DFT results

* monoclinic GaAlO3 (C2/m): HSE06@PBE calculated band gap 5.30 eV [measured: GaAlO3 (alloy, R-3c): band gap = 6.45 eV (film, XPS energy-loss onset)]
* hexagonal Na3Bi (P63/mmc): PBE0 calculated band gap 0.86 eV [measured: Na3Bi (bilayer (two triple layers), (001) oriented, P63/mmc): band gap = 0.41 eV (few layers, film, 2 layers, 5 K, scanning tunnelling spectroscopy)]
* β-tin Si (I41/amd): r2SCAN meta-GGA calculated band gap 0.00 eV [measured: Si (cubic, Fd-3m): band gap = 1.11 eV]
* tetragonal PbTiO3 (P4mm): GW (G0W0 from PBE) calculated band gap 3.23 eV
* Na2Cu2TeO6 (C2/m), +1.5% [001] uniaxial strain: HSE06 hybrid DFT calculated band gap 3.78 eV
* Cs2LaYZn2Te6 (C2/m), +1% [001] uniaxial strain: r2SCAN meta-GGA calculated band gap 1.91 eV
* LiSbO2 (P4mm), +1.6% [110] uniaxial strain: GW (G0W0 from PBE) calculated band gap 2.35 eV
* HfFe2 (Fd-3m): PW91 calculated band gap 0.00 eV
* InGaAlP3 (P3m1), +1% equibiaxial strain in (0001): HSE06@PBE calculated band gap 1.85 eV
* Na2H3CO4F (P21/m), +1% equibiaxial strain in (010): vdW-DF-cx calculated band gap 5.39 eV
* Fe2Pt3PdNi2 (Pmm2), -1.6% [001] uniaxial strain: DFT (PBEsol) calculated band gap 0.00 eV
* YLuSi2O7 (C2), +1.6% uniaxial strain along [001], other dimensions held: HSE06@PBE calculated band gap 6.61 eV
* Sb2Te3, nanosheet, biaxial in-plane strain ε = -1.5%: HSE06 hybrid DFT calculated band gap 1.04 eV
* Ga2AlN3 (P3m1), +1.5% equibiaxial strain in (0001): HSE06@PBE calculated band gap 3.33 eV [measured: Ga2AlN3 (alloy, P63mc): band gap = 4.09 eV (film, photoluminescence peak)]
* Cs5NaSe3 (P-62m): HSE06 hybrid DFT calculated band gap 1.95 eV
* MgGeN2 (P3m1), +1.6% equibiaxial strain in (0001): PBE+D3 (remark: doubtful: the gap is so narrow that the bands may be crossed or inverted) calculated band gap 0.03 eV [measured: MgGeN2 (Pna21): band gap = 4.28 eV (film, optical transmittance)]